DFT results

Experiment gives InF3 (R-3c) a formation enthalpy of -1189 kJ/mol. r2SCAN meta-GGA gives indium(III) fluoride (InF3) (Pm-3m, cubic) a formation energy of -2.79 eV per atom.

r2SCAN, from the Fermi surface predicts that Hf3Mo3BeAs2 (P-62m, hexagonal) has a mean plasma frequency of 2.39 eV.

r2SCAN meta-GGA gives LuY3Te4 (Pm-3m, cubic) a net magnetic moment of 0.00 μB per atom.

Measurements on V2O5 (Pmmn) find a static permittivity of 13.8. r2SCAN+rVV10 predicts that beta-V2O5 (P21/m) has a static dielectric constant of 28.9.

r2SCAN meta-GGA predicts that KGa3 (I-4m2, tetragonal) has a net magnetic moment of 0.00 μB per atom.

r2SCAN meta-GGA gives NaMn2SbSe (I4mm, tetragonal) a net magnetic moment of 0.00 μB per atom.

r2SCAN meta-GGA predicts that NaAs4O6Br (P-31m, trigonal) has an electronic permittivity of 3.87.

Experiment gives SnI2 (layered 2H-PbI2 type (1T) monolayer, P-3m1) a band gap of 2.9 eV (monolayer, film, scanning tunnelling spectroscopy). HSE06 hybrid DFT predicts that tin diiodide (SnI2) (Pmmn, orthorhombic) has a calculated least direct gap of 1.97 eV.

r2SCAN meta-GGA gives LaLuCd2In2 (P3m1) a volume of 26.0 Å³ per atom.

r2SCAN meta-GGA predicts that YbRhH3 (Pm-3m, cubic) has a density of 9.68 g/cm³, a cohesive energy of 3.55 eV/atom and a states at Fermi level of 0.79 per eV per atom.

r2SCAN meta-GGA gives RbY(SeO3)2 (Pnma, orthorhombic) a density of 4.03 g/cm³, an energy above competing phases of -35 meV/atom and a cohesive energy of 4.63 eV/atom.

HSE06 hybrid DFT gives Rb4PtZnO2 (C2/m, monoclinic) a calculated least direct gap of 2.19 eV.